Calculated properties

Compound & Space group & Case & Theory & Calculated band gap [eV] & experimental value \\
\hline
BaZrGe$_{2}$Si$_{2}$ & Imm2 & - & DFT-PBEsol & 0.0 & - \\
Zn2Cd3Sn3O8 & P4mm & at 3 GPa & PBE+D3(BJ) & 0.0 & - \\
FeCoNi & P3m1 & uniaxial ε_[0001] = +3%, ε$_{⊥}$ = 0 & DFT (r2SCAN) & 0.0 & - \\
GaB$_{3}$N$_{4}$ & Imm2 & at 3 GPa & HSE06@PBE & 2.6 & - \\
delta-MoN & P6$_{3}$mc & - & optB86b-vdW & 0.0 & band gap = 0 eV (hexagonal, ordered, a metal, no gap) \\
BaSr$_{2}$Zr$_{3}$O$_{9}$ & P$\bar{3}$m1 & - & hybrid DFT (HSE06) & 4.8 & - \\
LaBiAl2O6 & P42/mcm & -3% biaxial strain in the (001) plane, other dimensions held & DFT (r2SCAN) & 3.4 & - \\
scheelite LuVO$_{4}$ & - & - & B3LYP & 4.3 & LuVO4 (I41/amd): band gap = 3.76 eV (optical absorption) \\